Calculated properties

compound & symmetry & system & expt. & method & remark & result \\
\hline
GaAlSe3 & Cmc21 & +1.2% biaxial strain in the (010) plane & - & rev-vdW-DF2 & - & volume 23.5 Å³ per atom \\
HgAu$_{2}$GeS$_{3}$Se & Cm & - & - & PBE0-1/3 & doubtful: it relaxed to a cell whose proportions differ from the given one's by over 8% & volume 24.8 Å³ per atom \\
barium aluminum zirconium oxide BaAl$_{2}$ZrO$_{6}$ & P2$_{1}$/c & (001) biaxial strain, ε$_{∥}$ = +2.4%, ε$_{⊥}$ = 0 & - & DFT-r2SCAN & - & hole mass (harmonic mean over directions) 1.571 m_e; energy relative to the unstrained cell 12.99 meV/atom; mean in-plane stress, positive in tension 6.501 GPa \\
SnVS$_{3}$Se & P3m1 & - & - & rVV10 & - & net magnetic moment 0.18 μB per atom \\
Cu2CdSnTe4 & Aem2 & - & - & DFT-HSE06 & - & density of states within about 0.4 eV of the Fermi level 0.122 states/eV per atom \\
rubidium sodium cobalt hydride Rb$_{2}$NaCoH$_{6}$ & P-3m1 & sheared by +3.6% between the [0001] and [1-100] axes & - & DFT-r2SCAN & - & calculated band gap 2.41 eV \\
Hf2CS MAX phase & P63/mmc & -2% biaxial strain in the (0001) plane & - & DFT-PBEsol & - & density of states within about 0.2 eV of the Fermi level 0.163 states/eV per atom; energy relative to the unstrained cell 14.03 meV/atom; mean in-plane stress, positive in tension -7.646 GPa \\
Y$_{8}$Au intermetallic & P-62m & - & - & DFT-PBEsol & - & density 5.772 g/cm³; mean distance to the nearest neighbour 3.170 Å; lattice constant a 9.132 Å; lattice constant c 3.618 Å; mean distance from the Au site to its 6 nearest neighbours 2.937 Å \\
ScYSe$_{2}$O$_{6}$F$_{2}$ & Pm & (010) biaxial strain, ε = +0.8% & - & DFT-r2SCAN & doubtful & hole mass (harmonic mean over directions) 2.140 m_e \\
LaPt2Zn2 & I4/mmm & - & - & DFT-r2SCAN & - & density of states within about 0.2 eV of the Fermi level 0.426 states/eV per atom \\
tetracobalt nitride (Co$_{4}$N) & Pm-3m & - & Co4N (Pm-3m): ordered moment = 1.48 μB (film, for Co, 300 K, XMCD) & WC & - & density of states within about 0.2 eV of the Fermi level 1.337 states/eV per atom; spin polarisation near the Fermi level -79.01 %; largest spin moment on one atom 1.886 μB \\
vanadium niobium oxide V$_{2}$Nb$_{2}$O$_{7}$ & C2/m & - & - & DFT-PBEsol & - & net magnetic moment 0.40 μB per atom \\
titanium(IV) sulfide (TiS$_{2}$) & Pa-3 & - & TiS2 (hexagonal, P-3m1): formation enthalpy = -407.1 kJ/mol (298 K) & PET-OMat-S (machine-learned potential) & doubtful: it includes the strain energy of another functional's geometry & formation energy -0.96 eV per atom \\
SiO2 & P6322 & -0.8% uniaxial strain along [11-20] & - & TASK & doubtful & hole mass (harmonic mean over directions) 1.679 m_e \\
scandium nickel boride Sc$_{2}$Ni$_{6}$B & Fm-3m & uniaxial strain ε = +2.4% along [110] & - & DFT (LDA) & - & density of states within about 0.2 eV of the Fermi level 0.605 states/eV per atom \\
Ag$_{2}$NiAu intermetallic & P4/mmm & at 4.5 GPa & - & HISS+SOC & doubtful: the average over energy may be far from the value at the Fermi level itself, and can even change the other way & density of states within about 0.2 eV of the Fermi level 0.288 states/eV per atom \\
cesium silver iodide Cs$_{3}$Ag$_{2}$I & P4/mmm & uniaxial strain ε = -1.5% along [100] & - & DFT-PBEsol & - & calculated smallest direct gap 0.834 eV \\
InGa3PSb3 & Pmm2 & - & - & vdW-DF-C09 & - & density of states within about 0.2 eV of the Fermi level 0.026 states/eV per atom \\
AgBGeS$_{4}$ & I-4 & - & - & DFT-HSE06 & - & volume 20.0 Å³ per atom \\
tungsten niobium silicide W$_{3}$NbSi$_{8}$ & Cmmm & - & - & DFT-PBEsol & - & formation energy -0.48 eV per atom \\
Pt3PdSe8 & R-3m & - & - & rev-vdW-DF2 & - & density of states within about 0.4 eV of the Fermi level 0.215 states/eV per atom \\
magnesium mercury tin arsenide MgHgSn$_{2}$As$_{4}$ & I-4 & - & - & DFT-PBEsol & - & bulk modulus 53 GPa \\
beryllium potassium fluoride BeK$_{2}$F$_{4}$ & I-42m & - & - & DFT-r2SCAN & - & formation energy -3.20 eV per atom \\
lanthanum nickel oxide LaNi$_{7}$O$_{12}$ & Im-3 & at 6 GPa & - & PBEsol+DMFT & - & largest lasting moment of a d shell in the paramagnet 1.106 μB; largest instantaneous moment of a d shell 1.426 μB \\
InGaAs2 & Cmmm & - & - & PET-MAD-S 1.6 (machine-learned potential) & - & volume 20.8 Å³ per atom \\
magnesium cobalt gallium carbide MgCo$_{6}$GaC$_{2}$ & Fm-3m & uniaxial strain ε = +1.5% along [111] & - & BEEF-vdW & - & density of states within about 0.2 eV of the Fermi level 0.650 states/eV per atom; spin polarisation near the Fermi level -42.23 %; largest spin moment on one atom 0.220 μB \\
tetrachloromethane (CCl$_{4}$) & Cmc2$_{1}$ & - & - & rev-vdW-DF2 & doubtful & hole mass (harmonic mean over directions) 2.269 m_e \\
Pd3Cu2In2 & C2/m & - & - & BEEF-vdW & - & formation energy -0.31 eV per atom \\
Ta$_{7}$Co intermetallic & Im-3m & - & - & DFT-r2SCAN & - & volume 17.0 Å³ per atom \\
Te$_{2}$O$_{2}$SeS & Pm & (001) biaxial strain, ε = +2% & - & HSE06+D3 & - & calculated smallest direct gap 2.258 eV; median energy of the optical transitions 5.117 eV \\
Hf5TaSiC3 & P3m1 & - & - & PET-OMat-S (machine-learned potential) & without LO-TO splitting & highest zone-center phonon frequency 603 cm⁻¹ \\
Co$_{3}$PdNi$_{4}$ intermetallic & Cm & - & - & HISS & - & density of states within about 0.2 eV of the Fermi level 0.225 states/eV per atom; spin polarisation near the Fermi level -16.98 %; largest spin moment on one atom 2.268 μB \\